Sc2AgZn (Pmma), +0.5% biaxial strain in the (001) plane by r2SCAN meta-GGA -> DOS near EF (about ±0.2 eV) 0.710 states/eV per atom, strain energy per atom 0.487 meV atom⁻¹, average in-plane normal stress (+ tensile, − compressive) 0.799 GPa
MnAu2 (I4/mmm) by HISS -> elastic tensor component C13 100.3 GPa, elastic tensor component C33 173.6 GPa, elastic tensor component C44 57.10 GPa, maximum spin magnetic moment on a single atom 4.527 Bohr magnetons, νH 0.379; vs lab value: ordered moment 3.04 μB (tetragonal, for Mn, 290 K)
Ti2Cu3 intermetallic (I4/mmm), biaxially strained by -1% in the (001) plane by HISS -> calculated band gap 0.00 eV
mercury germanide (Hg8Ge) (I4/mmm) by HSE06 hybrid DFT -> calculated band gap 0.00 eV
Sc2Te3 (Fddd), +1% biaxial strain in the (100) plane by vdW-DF2 -> calculated band gap 0.31 eV
Ba2FeNbO6 (barium ferroniobate) (P4/mmm), initial structure: P4/mmm by DFT (PBEsol) -> volume 13.0 Å³/atom
Y2Zn2Co intermetallic (Immm), 15 GPa by PBEsol+DMFT -> calculated band gap 0.00 eV
CsScHgF6 (P312) by SevenNet-0 (machine-learned potential) -> lowest ω_opt(Γ) (< 0 if imaginary) 45.71 cm-1
YInCl6 (C2/c) by HSE06+BSE -> Eb^exc of the direct-exciton ground state 1.172 eV, photon energy of the first optically allowed exciton resonance 4.235 eV, onset of the high-absorption region (α ≥ 10/μm) 4.175 eV, reflectance at 589 nm 10.01 %, index of refraction n for 589 nm light 1.926
SrRh2Se6 (P-31m) by HISS -> DOS near EF (about ±0.2 eV) 0.303 states/eV per atom
Ga2In3P2As3 (Imm2), biaxially strained by -2.4% in the (010) plane by HSE06 hybrid DFT -> calculated band gap 1.06 eV
Sr5Bi2OTe (P4/mmm), on the lattice of Sr5Bi2OSe by HSE06 hybrid DFT -> calculated band gap 1.34 eV
Si2H7NS (Cc) by r2SCAN+rVV10+SOC (remark: doubtful: it includes the strain energy of another functional's geometry) -> E_form -0.24 eV per atom
MgSc3Ni2 intermetallic (P4/mmm) by PET-OMat-S (machine-learned potential) -> lowest ω_opt(Γ) (< 0 if imaginary) 86.33 cm-1
TaTi5Pt2 (P-4m2) by HSE06 hybrid DFT -> calculated band gap 0.00 eV
NiAs-type titanium monoantimonide by DFT (PBEsol) -> calculated band gap 0.00 eV
C10H6Te2 (P-1), 0.5 GPa by r2SCAN+D3(BJ) -> calculated direct gap Eg,dir 2.130 eV
Nb8Fe (Fmmm) by GFN1-xTB (tight binding) -> shear modulus (VRH average) 39.06 GPa, modulus of elasticity (Hill average) 104.3 GPa, νH 0.336, longitudinal sound velocity vl (polycrystalline) 4.365 km/s, polycrystalline shear wave velocity 2.171 km/s, elastic Debye temperature θD 277.9 K
MgYAu2 (P4/mmm) by r2SCAN meta-GGA -> density 10.34 g/cm³, average nearest-neighbor distance 2.941 Å, lattice parameter a 3.434 Å, cell length c 6.906 Å, shortest Au nearest-neighbor distance 2.900 Å
RhAl5 intermetallic (P4/mmm) by DFT (PBEsol) -> volume 15.3 Å³/atom
CsCl-type cadmium monoxide by r2SCAN meta-GGA -> volume 12.2 Å³/atom; vs lab value: CdO (Fm-3m): volume 12.95 Å³/atom (diffraction)
indium gallium oxide (InGa3O6) (Cm) by DFT-LDA -> calculated direct gap Eg,dir 1.760 eV; vs lab value: In0.5Ga1.5O3 (alloy, monoclinic beta-Ga2O3 type (dominant), C2/m): band gap 4.55 eV (film)
copper indium antimonide (CuIn6Sb2) (P-6) by r2SCAN meta-GGA -> DOS near EF (about ±0.4 eV) 0.429 states/eV per atom, relative energy taking the P-62m atomic ordering with 50% unlike-species pairs as zero 21.75 meV atom⁻¹
Pd2Sn3 intermetallic (P6_3/mmc) by AM05 -> DOS near EF (about ±0.2 eV) 0.343 states/eV per atom